DFT (PBE) predicts that simple cubic Ge has an electronic DOS in a window of about ±0.2 eV centered on the Fermi energy of 0.483 states/eV per atom and a mean Fermi velocity ⟨v_F⟩ of 14.10 10⁵ m/s.
SevenNet-l3i5+D3(BJ) (machine-learned potential) predicts that the Ca₂Ti₂MnO₈ (110) surface (#12) (10.4 Å slab) has an E_surf of 1.1 J/m².
DFT (PBEsol) predicts that the ZnSnSb₂ (001) surface (#115) (18.8 Å slab) has a workfunction of 4.6 eV.
DFT (PBEsol) gives V_Ge× (site 5 of 6) in ordered Sn₀.₂₅Ge₀.₇₅ (#31) (32-atom host supercell, Sn-rich regime) (remark: doubtful: it includes the strain energy of another functional's geometry) a formation energy E_f of 1.1 eV.
PET-OMat-S (machine-learned potential) predicts that LaAlRu (#74) has a volume of 20 Å^3/atom.
DFT (r2SCAN) gives a neutral Zn vacancy (6-fold site) in Ni3Zn2O8 (P63mc) (26-atom cell) a total spin magnetic moment of the cell of 1.999 μ_B and a largest single-site spin moment (m_max) of 0.425 μ_B.
rev-vdW-DF2 predicts that a 2D form of 2H-WTe₂ (1-layer) has a calculated E_g^dir of 1.093 eV.
DFT (PBE) predicts that rutile MoO2 (P42/mnm) has a lattice constant a of 4.666 angstrom, a lattice parameter c of 3.194 angstrom, a ρ of 6.112 g cm⁻³, a mean NN distance of 2.011 angstrom and a shortest interatomic distance of 2.011 angstrom. In the lab, MoO2 (P42/mnm) shows a = 4.847, c = 2.814 Å (diffraction). In the lab, MoO2 (tugarinovite, P21/c) shows a density of 6.58 g/cm³ (calculated from X-ray cell).
DFT (PBE) gives Bi₂TaSbO₈ (#71) a formation energy per atom of -1.7 eV/atom.
PBE+D3(BJ) predicts that a 2D form of HfZrSe₂Te₂ (#10) (1-layer) has a formation energy per atom of -1.0 eV/atom.
PET-OMat-S (machine-learned potential) predicts that 2H-ZnS has a formation energy per atom of -0.8 eV/atom. Experiment gives ZnS (sphalerite, F-43m) a formation enthalpy of -205.98 kJ/mol (298.15 K).
DFT (PBE) predicts that monoclinic CoGe (#12) has a formation energy per atom of -0.2 eV/atom.